Computed values

Q: What does HSE06 give for lonsdaleite elemental silicon(11-20) (H-passivated thin film, t = 5.7 Å)?
A: The ionization potential (IP) is 5.69 eV.

Q: What does MACE-MPA-0 (machine-learned potential) give for ordered Co2Hf0.5Zr0.5Si0.5Ge1.5 [Amm2]?
A: The bulk modulus B0 is 170 GPa.

Task: estimate the r2SCAN+D3(BJ) result for Bi3Sb3Se4Te5 [P1].
Answer: a-axis length 4.221 Å, unit-cell parameter b 10.50 Å and lattice parameter c 11.17 Å

Task: estimate the PBEsol result for a neutral Nb-site vacancy in a sheet of NbSe2 (niobium(IV) selenide) (cell size N_atoms = 36).
Answer: work function Φ 5.53 eV

Q: What does PET-MAD-S 1.6 (machine-learned potential) give for ordered In0.5Al0.5As0.5Sb0.5(11-20) [R3m] (8.7 Å thin film)?
A: The surface energy σ is 0.48 J/m².

Q: What does PBE give for ordered Ba0.5Sr0.5TiO3 [I4mm] (remark: doubtful)?
A: The directionally averaged hole effective mass (harmonic mean) is 1.249 m0.

Q: What does PBEsol give for the (100) surface of NbAs2 (niobium diarsenide) [C2/m] (4.1 Å thin film)?
A: The surface energy σ is 1.27 J/m².

Q: What does r²SCAN give for TiPdSi2(010) [Pmc21] (9.5 Å thin film)?
A: The surface energy σ is 1.36 J/m².

Q: What does PBE+D3(BJ) give for a two-dimensional structure of BiSbSeTe2 [R3m] (thickness 1 layer)?
A: The cleavage energy Ecl is 0.47 J/m².

Q: What does PW91 give for rock salt indium mononitride [Fm-3m]?
A: The formation energy per atom is 0.13 eV atom⁻¹.
Experiment gives InN (wurtzite, P63mc) a formation enthalpy of -0.0912 eV/atom (298 K).

Task: estimate the PBE result for Au4Cu(001) [C2/m] (17.5 Å thin film).
Answer: ⟨dNN⟩ 2.707 Å, z_max − z_min of the slab's atomic positions 15.68 Å and smallest interatomic separation 2.670 Å

Q: What does WC give for Mn3InC [Pm-3m]?
A: The average DOS within approximately ±0.4 eV of the Fermi level is 0.925 states/eV per atom, the spin polarisation of the electronic states near the Fermi level is -30.73 % and the max. atomic spin moment ms is 1.377 Bohr magnetons.

Q: What does rev-vdW-DF2 give for FePS3 (iron thiophosphate) [C2/m]?
A: The max. atomic spin moment ms is 3.090 Bohr magnetons.
Experiment gives it an ordered moment of 4.52 μB (monoclinic layered, single crystal, for Fe, 2 K, single-crystal neutron diffraction).

Task: estimate the HSE06 result for a two-dimensional structure of CdCoBr4.
Answer: magnetization M 0.50 Bohr magnetons per atom

Task: estimate the PBE result for substitutional Pd on the Cu site (site 2 of 2) in BaCu [P63/mmc] (doped with 6.25% palladium).
Answer: a-axis length 4.496 Å, lattice parameter c 16.52 Å, average of the 3 shortest interatomic distances from the doping site 2.658 Å and relative change in volume per atom 0.069 %

Q: What does PBE give for Hf4PtCd(100) [C2/m] (17.3 Å thin film)?
A: The surface energy σ is 2.53 J/m².